First-principles data

formula, symmetry, measured, functional, remark, result
tetragonal BaMn₂As₂, I4/mmm, -, r2SCAN, -, V/N 23.4 Å^3/atom
tetragonal BaZnSn₃, I4mm, -, r2SCAN, -, logarithmic average phonon frequency ω_log in r2SCAN 7.5 meV; intrinsic London penetration depth calculated with r²SCAN 43 nm; r2SCAN superconducting coherence length in the clean limit 830 nm; relative spread of the superconducting gap Δ_k across the Fermi surface in r2SCAN 61 %; r2SCAN product λ⟨ω²⟩ of EPC constant and mean square phonon frequency 56 meV²
tetragonal AgCd₂BO₄, I-42m, -, "HSE06, with r²SCAN's spin-orbit correction", -, calculated absorber energy bandgap (E_g) in the photodiode 1.38 eV
orthorhombic NiSbAs, Pmn2₁, -, "r²SCAN+rVV10, harmonic", -, "lowest cell-doubling phonon frequency (r2SCAN, negative if imaginary) 63 cm⁻¹; highest zone-centre mode frequency from r²SCAN, neglecting LO–TO splitting 269 cm⁻¹; lowest Γ-point optical phonon frequency (r2SCAN, negative if imaginary) 100 cm⁻¹; first moment of the normalized r2SCAN phonon density of states 173 cm⁻¹; ZPVE (r²SCAN) 32.1 meV/atom; r2SCAN ratio of the top to the bottom of the first phonon gap (1 if gapless) 1"
Y3Cu2Ga3, Cmcm, -, r2SCAN, -, "electrical resistivity due to phonon scattering at 300 K in the direction of highest conductivity, calculated with r²SCAN 31.40 micro-ohm cm"
monoclinic HfZr₂C₂(0 0 1) surface, C2/m, -, r2SCAN, -, γ_surf 2.44 J/m2
tetragonal NiTa₂O₆, P4₂/mnm, -, "Meep, on r²SCAN with the gap of HSE06", -, polarization extinction ratio (PER) of the wire grid at 248 nm 7.9 dB; TM transmittance of the wire-grid polarizer at 248 nm 75 %
rhombohedral Sc₃InS₆, R3, -, "derived from AMSET without the carriers' screening of phonons (r²SCAN's bands fitted to HSE06's, with spin-orbit coupling), and from the phonons' Boltzmann equation (r²SCAN)", -, peak n-type ZT at 600 K with the lattice thermal conductivity scaled from 300 K 0.304
monoclinic CaSnCl₄, C2/m, -, "AMSET without the carriers' screening of phonons (r²SCAN's bands fitted to HSE06's, with spin-orbit coupling)", -, electron mobility at 900 K (AMSET) 1 cm²/Vs; peak n-type thermoelectric power factor S²σ at 900 K from AMSET 1.2 μW/(cm K²); thermoelectric power from AMSET for 10¹⁹ electrons/cm³ at 900 K -491 uV/K; maximum figure of merit zT under electron doping at 900 K using an assumed lattice thermal conductivity 0.10; AMSET electron mobility along the second-best axis at 900 K 0.0 cm²/Vs; intrinsic electron–polar-phonon scattering rate at 900 K 2003.5 per ps
Mn2Co3Al, P-3m1, -, r2SCAN, -, bulk modulus B_0 201 GPa
ScAlCO, R-3m, "volume 11.55 Å³/atom (293 K, diffraction)", r2SCAN, -, V/N 11.6 Å^3/atom
argyrodite Ag₈GeS₆, -, "band gap 1.39 eV (single crystal, photocurrent quantum yield spectra)", TASK, -, calculated energy gap 1.54 eV
orthorhombic CaMgO₂, Pmmn, -, r2SCAN, -, "lattice thermal conductivity along the a axis at 300 K from the Boltzmann transport equation with r2SCAN 7.73 W m⁻¹ K⁻¹; phonon thermal conductivity along b at 300 K from r²SCAN Boltzmann transport calculations 5.67 W m⁻¹ K⁻¹; lattice contribution to the c-axis thermal conductivity at 300 K from Boltzmann transport theory at the r2SCAN level 5.44 W m⁻¹ K⁻¹; cutoff MFP giving half of the total lattice thermal conductivity at 300 K by the BTE with the r2SCAN meta-GGA 10.4 nm; directionally averaged lattice thermal conductivity κ_l at 300 K for a monoisotopic composition (Peierls–Boltzmann equation, r2SCAN) 6.37 W m⁻¹ K⁻¹; four-phonon scattering fraction for heat-carrying modes at 300 K from the Boltzmann transport equation with r2SCAN 20.9 %"
Sc2TeS2, P-3m1, -, r²SCAN+D3, -, Debye sound velocity 2.70 km/s; maximum sound velocity over all directions 5.86 km/s; slowest speed of sound in any crystal direction 1.68 km/s; acoustic impedance Z (polycrystal) 21.3 MRayl; Cahill's glass limit of the phonon thermal conductivity at 300 K 0.65 W m⁻¹ K⁻¹
Ca2BiH2, I4/mmm, -, HSE06, -, formation energy per atom -0.76 eV atom⁻¹
cubic MnNi₆As, Fm-3m, -, r²SCAN+rVV10, -, total magnetic moment per atom 0.86 Bohr magnetons per atom
Ni3N, P6322, -, linear response in r²SCAN, -, "λ_ep (r2SCAN, with any SOC correction) 0.31"
orthorhombic HfRhGa, Pnma, -, r²SCAN+rVV10, -, crystallographic density D_x 11.78 g/cm^3; cohesive energy E_c 6.02 eV atom⁻¹; electronic density of states at the Fermi level N(E_F) 0.455 per eV per atom
trigonal Ca₂Ga₃Ge, P3m1, -, "r²SCAN, for the best-conducting or the mean polarisation", above a zero of ε1 at 0.90 eV that is too damped to count, ħω_p of the lowest plasmon (most conductive polarisation or polarisation average) 13.18 eV
monoclinic TlNb₁₂As₄Te₁₂, Cm, -, r²SCAN+rVV10, -, shear modulus 52 GPa; Young's modulus E 128 GPa
tetragonal Fe₄Ni₁₅Ge, P4/mmm, -, r2SCAN, -, crystallographic density D_x 8.96 g/cm^3; E_compound − E_competing phases 7 meV/atom; cohesive energy E_c 4.76 eV atom⁻¹; electronic density of states at the Fermi level N(E_F) 0.60 per eV per atom
orthorhombic Th₆NiC₄, Cmcm, -, r2SCAN, -, bulk modulus B_0 101 GPa
orthorhombic Cd₂ZnSe₃, Imm2, -, r²SCAN+rVV10, -, shear modulus 18 GPa; Young's modulus E 50 GPa
monoclinic Ti₃ON, Pm, -, r2SCAN, -, calculated energy gap 0.00 eV
orthorhombic SbO(PO₄), P2₁2₁2₁, -, r2SCAN, -, "lattice thermal conductivity along the a axis at 300 K from the Boltzmann transport equation with r2SCAN 9.96 W m⁻¹ K⁻¹; phonon thermal conductivity along b at 300 K from r²SCAN Boltzmann transport calculations 4.30 W m⁻¹ K⁻¹; lattice contribution to the c-axis thermal conductivity at 300 K from Boltzmann transport theory at the r2SCAN level 5.95 W m⁻¹ K⁻¹; cutoff MFP giving half of the total lattice thermal conductivity at 300 K by the BTE with the r2SCAN meta-GGA 49.6 nm; directionally averaged lattice thermal conductivity κ_l at 300 K for a monoisotopic composition (Peierls–Boltzmann equation, r2SCAN) 6.77 W m⁻¹ K⁻¹; four-phonon scattering fraction for heat-carrying modes at 300 K from the Boltzmann transport equation with r2SCAN 11.9 %"
cubic In₄GeSe₄, Pa-3, -, "r²SCAN, of the electrons alone, at long wavelengths", -, optical birefringence 0.000; refractive index 2.989
cubic Cd₃ZnS₄(2 1 1) surface, P-43m, -, r²SCAN+rVV10, -, γ_surf 0.80 J/m2
cubic ScTaRu₂(1 1 0) surface, Fm-3m, -, r2SCAN, -, E_vac − E_F 4.27 eV
Sr4LaO(BO3)3, Cm, -, HSE06, -, calculated energy gap 5.72 eV
Li7In2, P-3m1, -, "phonons alone in r²SCAN, at 300 K", -, "electron λ_mfp (300 K, r2SCAN) 5.8 nm"
tetragonal MgZn₃S₄, I-42m, -, HSE06, -, formation energy per atom -1.11 eV atom⁻¹
monoclinic TaSbO₅, C2/c, -, r²SCAN+rVV10, -, maximum M_2 (longitudinal acoustic mode) 2.46 10⁻¹⁵ s³/kg; largest Brillouin scattering figure of merit n⁷p²/ρv 110 10⁻⁹ m² s/kg; dn_avg/dP -2.44 10⁻³ per GPa; largest stress-optical coefficient 5.82 per TPa